{"compound": "Cl8K2PdZn2", "space_group": "C2/m, No. 12", "method": "PBEsol", "me* [m₀]": 2.41}
{"compound": "Ni2O10P2U", "space_group": "P-1, No. 2", "method": "PBEsol", "lowest zone-centre optic mode frequency (negative when imaginary) [cm^-1]": 74.91}
{"compound": "MnCo2Pd9", "space_group": "P4/mmm", "method": "PBEsol", "lowest zone-centre optic mode frequency (negative when imaginary) [cm^-1]": 80.83}
{"compound": "beta-CuCNS", "space_group": "R3m", "system": "+1.6% uniaxial strain along [11-20]", "method": "HSE06", "me* [m₀]": 0.51}
{"compound": "CoIn3Mg", "space_group": "Pm-3m, No. 221", "method": "PBEsol", "calculated bandgap [eV]": 0.0}
{"compound": "C10H24Cu2N4O8", "space_group": "P-1, No. 2", "system": "at 8 GPa", "method": "r2SCAN+D3(BJ)", "remark": "not the ground state; doubtful: two programs disagree under rVV10", "me* [m₀]": 5.89}
{"compound": "MgNi2Ta", "space_group": "P4/mmm, No. 123", "method": "SevenNet-l3i5 (machine-learned potential)", "remark": "without LO-TO splitting", "highest Γ-point phonon frequency [cm^-1]": 228}
{"compound": "Ag2SmZn", "space_group": "C2/c, No. 15", "method": "PET-OMat-S (machine-learned potential)", "mean atomic volume [Å3/atom]": 21}
{"compound": "BiO5RbSr2", "space_group": "Immm, No. 71", "method": "PBEsol", "mean atomic volume [Å3/atom]": 17}
{"compound": "O6PbSrTe", "space_group": "P312, No. 149", "system": "on the lattice of SrSnTeO6", "method": "PBEsol", "shear modulus (VRH average) [GPa]": 39.53, "Hill Young's modulus EH [GPa]": 105.7, "second-order elastic constant C11 [GPa]": 209.7, "second-order elastic constant C12 [GPa]": 129.6, "second-order elastic constant C13 [GPa]": 69.12}
{"compound": "orthorhombic LaO3Ti", "system": "-1.6% uniaxial strain along [001]", "method": "r2SCAN", "lattice parameter along the a axis [Å]": 5.656, "unit-cell parameter b [Å]": 7.924, "cell length c [Å]": 5.473, "crystal density [g cm⁻³]": 6.358, "mean nearest-neighbour (NN) spacing [Å]": 2.100, "shortest O nearest-neighbour distance [Å]": 2.008, "expt.": "LaO3Ti (Pnma): a = 5.612 Å (polycrystal, powder diffraction, on the paper's own axes)"}
{"compound": "Al5CoNiTi4", "space_group": "Pm, No. 6", "system": "-3% biaxial strain in the (010) plane", "method": "CHGNet 0.3.0 (machine-learned potential)", "mean atomic volume [Å3/atom]": 15}
{"compound": "Ag3CuRu2", "space_group": "Amm2", "system": "+1.5% biaxial strain in the (001) plane", "method": "CHGNet 0.3.0 (machine-learned potential)", "mean atomic volume [Å3/atom]": 16}
{"compound": "BGaN2", "space_group": "P-4m2, No. 115", "system": "+2% uniaxial strain along [110]", "method": "B1WC", "calculated bandgap [eV]": 4.2}
{"compound": "kesterite Ag2S4SiZn", "method": "TASK", "calculated bandgap [eV]": 3.0, "expt.": "Ag2S4SiZn (Pc): optical gap = 3.28 eV (at an unstated temperature, by diffuse reflectance spectroscopy)"}
{"compound": "AsW", "space_group": "I4_1md, No. 109", "method": "PBEsol", "mean atomic volume [Å3/atom]": 16}